First-principles data

compound & symmetry & lab value & theory & bulk modulus [GPa] \\
\hline
tetragonal lithium nickel oxide (LiNiO$_{2}$) & No. 119 & - & r2SCAN+U & 141 \\
2H-cuprous ferrite & - & CuFeO2 (3-layer polytype, R-3m): bulk modulus = 156 GPa (powder, high-pressure XRD to 10 GPa) & r2SCAN+U & 161 \\
Ba6SrBi3F8 & P4mm & - & r2SCAN+rVV10 & 44 \\
monoclinic AlBO$_{5}$Ti & No. 14 & - & r2SCAN+U & 199 \\
MgPdBe4 & F-43m & - & r2SCAN & 128 \\
SrVF5 & P21/c & - & r2SCAN+U & 65 \\
orthorhombic AsGaSZn & No. 25 & - & r2SCAN+rVV10 & 76 \\
Sb2S3 & R-3m & Sb2S3 (Pnma): bulk modulus = 26.9 GPa & r2SCAN+rVV10 & 37 \\
Sr2Si5N8 & Cc & - & r2SCAN & 174 \\
orthorhombic O$_{4}$SeTe & No. 26 & - & r2SCAN+rVV10 & 38 \\
CoIr4 & I4/m & - & r2SCAN & 332 \\
monoclinic AsCa$_{2}$NaS$_{4}$Y$_{2}$ & No. 12 & - & r2SCAN+rVV10 & 63 \\
Co3RuB5 & I41/amd & - & r2SCAN & 313 \\
orthorhombic palladium dioxide (PdO$_{2}$) & No. 58 & - & r2SCAN+rVV10 & 215 \\
triclinic Ca$_{3}$LiNi$_{8}$O$_{16}$ & No. 1 & - & r2SCAN & 175 \\
monoclinic F$_{8}$Mg$_{3}$Na$_{2}$ & No. 12 & - & r2SCAN+rVV10 & 58 \\